As measured, Cs2TeCl6 (Fm-3m) has an optical gap of 2.51 eV (powder, optical absorption edge).
Q: What does HSE06 give for vacancy-ordered double perovskite cesium tellurium chloride?
A: The computed band gap is 3.4 eV.